C10H12CdN4O4 (P-1): calculated and measured properties

Volume
- calculated, r2SCAN+rVV10: 10.11 Å³/atom
- measured: 10.88 Å³/atom (298 K, diffraction)